| Crystal | Symmetry | System | Method | Result | observed |
|---|---|---|---|---|---|
| TlScZrS6 | C2/m | - | r2SCAN+rVV10 | theoretical band gap 1.26 eV | - |
| BiOsO4 | Cmcm, no. 63 | - | r²SCAN | theoretical least direct gap 0.72 eV | - |
| Ni2PtO4 | Cmmm, no. 65 | - | r²SCAN | density 8.29 g/cm³; energy above competing phases 62 meV/atom; cohesive energy 4.66 eV/atom | - |
| CsMnFeF6 | Imma, no. 74 | - | r2SCAN+U | energy of formation -2.90 eV/atom | - |
| Na2ZrBr6 | P-31m, no. 162 | - | r²SCAN | volume 30.3 Å³/atom | - |
| NaLiAu2Ge2 | Imm2, no. 44 | - | r²SCAN | bulk modulus 62 GPa | - |
| Lu3Y2P4 | R-3m, no. 166 | - | r2SCAN+rVV10 | density 6.62 g/cm³; cohesive energy 5.67 eV/atom; states at Fermi level 0.361 per eV per atom | - |
| Sc2Pt | I4/mcm, no. 140 | - | GGA-PBE | volume 21.1 Å³/atom | Sc2Pt (Pnma): volume 20.24 Å³/atom (diffraction) |
| HfCuSn | P63mc, no. 186 | - | GGA-PBE | volume 18.7 Å³/atom | - |
| LiTaFe2H6 | Fm-3m, no. 225 | spin-unpolarized | r²SCAN | shear modulus 57 GPa; Young's modulus 154 GPa | - |
| Mn3Ni4Al | P4/mmm, no. 123 | - | r²SCAN | shear modulus 73 GPa; Young's modulus 190 GPa | - |
| scheelite strontium tungstate | - | - | GGA-PBE | net moment 0.00 μB/atom | - |
| Li2Mn3O2F4 | P-4m2, no. 115 | element: Mn | r2SCAN+U (U by linear response) | band gap by r2SCAN with its own U alone 2.50 eV | - |
| LuGaWO6 | P312, no. 149 | - | r²SCAN | electronic permittivity by r2SCAN 4.61 | - |
| L10 platinum manganese | - | - | GGA-PBE | net moment 0.00 μB/atom | - |
| Fe5CoP2 | P1, no. 1 | - | r²SCAN | energy of formation -0.27 eV/atom | - |
| RbSc2F7 | P4/mmm, no. 123 | - | r²SCAN | density 2.96 g/cm³; energy above competing phases 45 meV/atom; cohesive energy 5.51 eV/atom | - |
| LaCuMgS3 | Cmcm, no. 63 | - | r2SCAN+rVV10 | shear modulus 39 GPa; Young's modulus 102 GPa | - |
| bismuth oxyfluoride | P4mm, no. 99 | - | GGA-PBE | energy of formation -1.72 eV/atom | - |
| technetium tetrachloride | Pbca, no. 61 | - | r2SCAN+rVV10 | volume 24.3 Å³/atom | volume 24.14 Å³/atom (100 K, diffraction) |
| AlGeSiAs3 | R3m, no. 160 | spin-unpolarized | r²SCAN | energy of formation -0.15 eV/atom | - |
| MgAu2Zn | Fm-3m | - | GGA-PBE | volume 17.0 Å³/atom | - |
| RbAg2FeV2O8 | P-3 | - | r²SCAN | net moment 0.00 μB/atom | - |
| Ba2AgAlS4 | P-1, no. 2 | - | HSE | theoretical least direct gap 3.50 eV | - |
| VRh2Al2 | P4mm | - | r²SCAN | volume 13.4 Å³/atom | - |
| CsCuCoF6 | P21 | - | r2SCAN+rVV10 | lead of the best altermagnetic order over the best other 2.3 meV per magnetic atom | - |
| Bi2Po2Te | R-3m, no. 166 | - | HSE | theoretical band gap 0.41 eV | - |
| Li2TcCl6 | Cmmm, no. 65 | - | r2SCAN+rVV10 | largest atomic moment 2.16 μB; magnetisation 0.18 T; size of the spin polarisation at Fermi level 97 %; lead of parallel spins over the best other order 0.0 meV per magnetic atom | - |
| Li2Sc | P6/mmm | - | GGA-PBE | net moment 0.21 μB/atom | - |
| CeCo12B6 | R-3m, no. 166 | - | r²SCAN | theoretical band gap 0.00 eV | band gap 0 eV (a metal, no gap) |
| Cu2InAlTe4 | I-4, no. 82 | - | r2SCAN+rVV10 | density 5.70 g/cm³; energy above competing phases 3 meV/atom; cohesive energy 3.45 eV/atom | - |
| Ba2AuBi | I4/mmm, no. 139 | - | HSE | theoretical least direct gap 0.71 eV | - |